First-principles data

r²SCAN+rVV10 predicts that NaLi<sub>3</sub>MoO<sub>5</sub> in Cc has a formation energy of -2.23 eV per atom.
HSE06+D3 gives TlAgS in Pnma a formation energy of -0.24 eV per atom. When TlAgS (Pnma) is measured, the formation enthalpy is -72.91 kJ/mol (298 K, EMF).
r2SCAN meta-GGA gives HfOs<sub>3</sub>B in Pm-3m a formation energy of -0.35 eV per atom.
r2SCAN meta-GGA predicts that cesium hexafluoroarsenate (CsAsF<sub>6</sub>) in R-3 has a formation energy of -2.67 eV per atom.
r2SCAN meta-GGA predicts that BaNi<sub>2</sub>Ge in P6<sub>3</sub>/mmc has a formation energy of -0.37 eV per atom.
r2SCAN meta-GGA gives AcRu<sub>4</sub>P<sub>12</sub> in Im-3 a formation energy of -0.76 eV per atom.
HSE06 hybrid DFT predicts that Na<sub>2</sub>Li<sub>2</sub>Cu<sub>2</sub>Se<sub>3</sub> in I4mm has a formation energy of -0.95 eV per atom.
r²SCAN+rVV10 predicts that orthorhombic tin tungstate has a formation energy of -2.07 eV per atom. In the lab, SnWO4 (phase not stated) shows a formation enthalpy of -1163 kJ/mol (298 K).